DFT results

compound  space group  case  method  remark  result  lab value
Cd2HgZnSe4  Cm  -1% biaxial strain in the (001) plane  r2SCAN+D3(BJ)  -  theoretical energy band gap 0.5 eV  -
Zn3SeTe2  Imm2  -  DFT-LDA  doubtful: it includes the strain energy of another functional's geometry  E_f -0.4 eV atom⁻¹  -
Al2As2In3Sb3  Imm2  -2% uniaxial strain along [001]  DFT (r2SCAN)  -  theoretical energy band gap 0.4 eV  -
Al4Se3Te3  P2/m  -0.5% biaxial strain in the (001) plane  PBE+D3(BJ)  -  distance from selenium to the furthest atom in its first coordination sphere 2.834 Å; strain perpendicular to the (001) plane 0.286 %  -
PtSe4Sn  P2/c  -  rev-vdW-DF2  -  smallest first-neighbour distance of tin 2.724 Å; distance from tin to the furthest atom in its first coordination sphere 2.757 Å  -
MgSn2O5  Cmcm  -  SCAN  doubtful: it includes the strain energy of another functional's geometry  E_f -2.2 eV atom⁻¹  -
TiO  P-62m  -  DFT (r2SCAN)  doubtful  DOS near EF (about ±0.2 eV) 0.098 states/eV per atom  -
Al2O6ScY  P4/mmm  -  DFT (r2SCAN)  -  theoretical lowest direct bandgap 2.888 eV  -
Nb2NiPtSi2  P2_1/m  -  DFT (PBEsol)  -  ρ 9.743 g/cm^3; average nearest-neighbour interatomic distance 2.411 Å; a 6.301 Å; b-axis length 3.737 Å; cell parameter along the c axis 7.179 Å; conventional unit cell angle β 91.71 °  -
Ba2O6PbSn  Fm-3m  -  DFT (PBE)  doubtful  GH 72.97 GPa; E_Hill 180.3 GPa; elastic stiffness coefficient c11 219.3 GPa; elastic stiffness coefficient c12 61.01 GPa; elastic stiffness coefficient c44 69.10 GPa; VRH Poisson's ratio 0.236  -
BaHf2O6Sn  Pmm2  -  DFT (PBE)  -  E_f -3.0 eV atom⁻¹  -
niobia  I4/mmm  -  DFT (PBE)  -  ρ 3.299 g/cm^3; average nearest-neighbour interatomic distance 1.917 Å; a 5.267 Å; cell parameter along the c axis 9.646 Å; ⟨dNN⟩ (Nb site, 5-fold coordination) 1.925 Å  Nb2O5 (phase not stated): density = 4.47 g/cm³
SbNbSe2Te2  P-6m2  -  PBE+D3(BJ)  -  DOS near EF (about ±0.2 eV) 0.674 states/eV per atom  -
Pt5Ta3W2  P4/mmm  -0.75% biaxial strain in the (001) plane  DFT (PBEsol)  -  a 2.738 Å; cell parameter along the c axis 20.54 Å; ρ 20.34 g/cm^3; average nearest-neighbour interatomic distance 2.738 Å; smallest first-neighbour distance of platinum 2.738 Å; distance from platinum to the furthest atom in its first coordination sphere 2.851 Å  -
CsLiOS  P3m1  -  revPBE  -  harmonic mean of the directional hole effective masses 5.705 m0  -
Al2B5N8Sc  Cm  -  SCAN  doubtful: it includes the strain energy of another functional's geometry  E_f -1.0 eV atom⁻¹  -
laffittite (AgAsHgS3)  -  -  DFT (r2SCAN)  -  a 6.698 Å; b-axis length 11.35 Å; cell parameter along the c axis 7.845 Å; ρ 5.848 g/cm^3; average nearest-neighbour interatomic distance 2.344 Å; conventional unit cell angle β 114.0 °  a = 6.643, c = 7.732 Å (X-ray diffraction, on the paper's own axes), density = 6.15 g/cm³ (laffittite, calculated from lattice parameters, X-ray)
Ta5MoC3N3  Imm2  -  AM05  -  DOS near EF (about ±0.4 eV) 0.262 states/eV per atom  -
L12 Fe3Pd  Pm-3m  at 3 GPa, started as P4/mmm  MEAM (force field)  -  enthalpy difference with respect to the Pm-3m structure 0.00 meV atom⁻¹  -
S6Sn2Zr  C2/m  -2.25% biaxial strain in the (001) plane  r2SCAN+D3(BJ)  -  distance from sulfur to the furthest atom in its first coordination sphere 2.584 Å; strain perpendicular to the (001) plane 1.474 %  -
BaSrHfZrO6  F-43m  on the lattice of BaSrHfTiO6  DFT (PBE)  -  average nearest-neighbour interatomic distance 2.211 Å; ⟨dNN⟩ (Zr site, 6-fold coordination) 2.042 Å  -
Mo4SeTe7  P3m1  -  rev-vdW-DF2  -  atomic volume 25 Å^3/atom  -
fcc titanium  -  -  BLYP  -  K0 108 GPa  Ti (P63/mmc): bulk modulus = 105 GPa
NiRuSi2  P2_1  +2% biaxial strain in the (001) plane, other dimensions held  MACE-MPA-0 (machine-learned potential)  -  strain energy per atom 12.47 meV atom⁻¹; ⟨σ∥⟩ (tension positive) 7.659 GPa  -